As4Ir4SeTe3 (R3) by MACE-MPA-0 (machine-learned potential) -> volume per atom 19.9 Å³/atom
Ge3Nb2Si3Zr (C2) by hybrid DFT (HSE06) -> volume per atom 15.8 Å³/atom
Al2SeTe (P6_3mc) by HSE06+D3 -> volume per atom 28.5 Å³/atom
BaCdPt (P4/nmm) by PET-MAD-S 1.6 (machine-learned potential) -> volume per atom 27.4 Å³/atom
AsGa2InNP (Pm), Pm chemical order, 56% hetero-pairs by DFT (PBEsol) -> volume per atom 19.3 Å³/atom
Ba2TiTaO6 (Fm-3m), at 3 GPa by r²SCAN-L -> volume per atom 13.1 Å³/atom
NaLi2Rh3S6 (R-3) by DFT (PBEsol) -> volume per atom 16.2 Å³/atom
Co6Ga4LiZn (I4/mmm), -0.5% (100) biaxial strain by DFT (PBEsol) -> volume per atom 11.2 Å³/atom
RbCs5As2 (P3m1) by DFT-LDA -> volume per atom 42.6 Å³/atom
AgBa2CuSb2 (P-6m2), under uniaxial strain of -1% in the [11-20] direction by hybrid DFT (HSE06) -> volume per atom 30.7 Å³/atom
RaIrPdSe6 (P-6m2) by rMS-RPBEl (remark: doubtful: the cell's symmetry or starting geometry may have kept it from a lower structure) -> volume per atom 28.3 Å³/atom
RbK2P (P4/mmm), P4/mmm order with 33% unlike pairs by DFT (PBEsol) -> volume per atom 46.8 Å³/atom
SrPd2CdAl (I-4m2) by rSCAN -> volume per atom 21.6 Å³/atom
HfSi4TiZr4 (P4/m), -1% (001) biaxial strain by DFT (r2SCAN) -> volume per atom 17.9 Å³/atom
NiTa2 (I4/mmm) by DFT (r2SCAN) -> volume per atom 15.5 Å³/atom [measured: NiTa2 (I4/mcm): volume = 15.55 Å³/atom (diffraction)]
Ge2SnSi3C6 (P1) by DFT (PBEsol) -> volume per atom 12.1 Å³/atom
AsHInNa (P6_3mc) by DFT-LDA -> volume per atom 20.1 Å³/atom
ZrTa5C4 (P3m1) by DFT (PBEsol) -> volume per atom 13.3 Å³/atom
Ce3Te4 (I-43d) by DFT-LDA -> volume per atom 28.5 Å³/atom
Cu8Ru (I4/mmm) by DFT-LDA -> volume per atom 11.3 Å³/atom
Ag4AuSb2Sn (P-4m2) by rMS-RPBEl -> volume per atom 20.4 Å³/atom
Cs2H5Ni (P4/mmm) by DFT (PBEsol) -> volume per atom 18.3 Å³/atom
HgKPS4 (I-4) by BEEF-vdW -> volume per atom 31.7 Å³/atom
LaPdAl (P-6m2) by DFT (r2SCAN) -> volume per atom 23.7 Å³/atom